| Crystal | Space group | Case | Theory | Remark | Result | measured |
|---|---|---|---|---|---|---|
| orthorhombic ScSeCl | Pmmn, orthorhombic | lattice parameters set to ScSCl values | DFT-PBEsol | - | computed direct gap E_g,dir 1.034 eV | - |
| orthorhombic HgCu5 | Amm2, orthorhombic | - | DFT (r2SCAN) | - | formation energy 0.13 eV/atom | - |
| monoclinic Mg2Pb5S5Se2 | Cm, monoclinic | - | DFT (r2SCAN) | - | V/N 24.9 Å3/atom | - |
| Sc4Pt3Zn | P4/mmm | - | DFT-PBEsol | - | formation energy -1.02 eV/atom | - |
| tetragonal FeCo2PtN | P4/mmm, tetragonal | under biaxial strain of +2% in the (001) plane, other dimensions fixed | DFT-PBEsol | - | average nearest-neighbor distance ⟨d_NN⟩ 2.065 Å; shortest center-to-vertex distance in the Fe coordination polyhedron 1.910 Å; longest Fe bond length in the first coordination shell 1.910 Å | - |
| monoclinic Ba2YZrO6 | C2/m, monoclinic | (010)-plane biaxial strain: +0.75% | DFT (r2SCAN) | - | V/N 16.0 Å3/atom | - |
| tetragonal BaMgAg2Al | I-4m2, tetragonal | ε_[110] = +1%, uniaxial | DFT-PBEsol | - | DOS within ~0.2 eV of E_F 0.567 states/eV per atom; strain energy per atom 0.242 meV/atom; stress along the uniaxial loading direction (positive for tension) 0.313 GPa | - |
| Rh5Al3 | Cmmm | - | AM05 | - | DOS within ~0.2 eV of E_F 0.678 states/eV per atom | - |
| trigonal SrCoPdO6 | P-31m, trigonal | ε_[0001] = +1%, uniaxial | hybrid DFT (HSE06) | doubtful | magnetization M 0.11 μ_B/atom | - |
| PdAu2Sn4 | R-3m | on the lattice of PdAu2In4 | SCAN | - | DOS within ~0.2 eV of E_F 0.388 states/eV per atom | - |
| orthorhombic C14H8N2Se3 | Pca21, orthorhombic | under 4 GPa | r2SCAN+D3(BJ) | - | V/N 10.1 Å3/atom | C14H8N2Se3 (Pca21) at ambient pressure: volume 12.67 Å³/atom (296 K, diffraction) |
| Co2VSi2 | I4/mmm | - | DFT-PBEsol | - | DOS within ~0.2 eV of E_F 0.705 states/eV per atom; Hill-averaged shear modulus G_H 81.68 GPa; VRH-averaged elastic modulus E 216.3 GPa; single-crystal elastic constant C11 289.5 GPa; single-crystal elastic constant C12 156.0 GPa; single-crystal elastic constant C13 147.9 GPa | - |
| orthorhombic Sc5PTe4 | Immm, orthorhombic | - | DFT (r2SCAN) | - | calculated density 5.271 g/cm3; average nearest-neighbor distance ⟨d_NN⟩ 2.806 Å; a-axis length 4.023 Å; length of lattice vector b 5.737 Å; cell parameter along the c axis 20.91 Å; mean P-site bond distance (CN = 6) 2.691 Å | - |
| tetragonal CrAu8 | I4/mmm, tetragonal | - | MACE-MPA-0 (machine-learned potential) | - | V/N 17.9 Å3/atom | - |
| tetragonal CaHgGe | P4/nmm, tetragonal | - | PET-MAD-S 1.6 (machine-learned potential) | - | V/N 24.0 Å3/atom | - |
| trigonal SrHfP2O8 | P-3, trigonal | - | HSE12 | - | strong-absorption edge at α = 10 × 10⁴ cm⁻¹ 7.420 eV; spectral reflectance at 589 nm 6.568 %; index of refraction at 589 nm 1.689; optical constant k at λ = 589 nm 0.000; index of refraction at 193 nm 1.933; optical constant k at λ = 193 nm 0.000 | - |
| orthorhombic Ni5Si | Cmmm, orthorhombic | (001)-plane biaxial strain: -0.8% | PET-OMat-S (machine-learned potential) | - | strain energy per atom 1.050 meV/atom; average in-plane stress (tensile positive) -2.002 GPa | - |
| VTaMoIr | F-43m | - | DFT-PBEsol | - | computed band-gap energy 0.00 eV | - |
| triclinic C14H18Br2At2N2 | P-1, triclinic | under 3 GPa | DFT (r2SCAN) | doubtful | harmonic mean of the directional hole effective masses 1.420 m_0 | - |
| tetragonal Ag7Cu | I4/mmm, tetragonal | - | DFT-PBEsol | - | a-axis length 4.022 Å; cell parameter along the c axis 15.86 Å; calculated density 10.60 g/cm3; average nearest-neighbor distance ⟨d_NN⟩ 2.795 Å | - |
| monoclinic BaSrGeAs2 | P21, monoclinic | - | DFT-PBEsol | - | harmonic mean of the directional hole effective masses 0.666 m_0 | - |
| ScBiO4 | Cmmm | +1% biaxial strain in the (010) plane | hybrid DFT (HSE06) | - | a-axis length 6.787 Å; length of lattice vector b 6.958 Å; cell parameter along the c axis 3.304 Å; calculated density 6.767 g/cm3; average nearest-neighbor distance ⟨d_NN⟩ 2.095 Å; shortest center-to-vertex distance in the O coordination polyhedron 2.062 Å | - |
| orthorhombic PtSn4 | Ccce, orthorhombic | - | LAK | - | computed band-gap energy 0.00 eV | band gap 0 eV (orthorhombic PtSn4 type, metallic, no gap) |
| Cs2MgSnSe4 | I-42m | - | DFT-PBEsol | - | V/N 32.0 Å3/atom | - |